Simulation summary

| crystal | symmetry | method | result | lab value |
|---|---|---|---|---|
| ordered NbSe$_{0.75}$S$_{1.25}$ | Cm | HSE06+D3(BJ) | ΔE$_{f}$ -1.1 eV atom⁻¹ | - |
| gold | R$\bar{3}$m | r2SCAN | theoretical bandgap 0.0 eV | Au (Fm-3m): band gap = 0 eV (a metal, no gap) |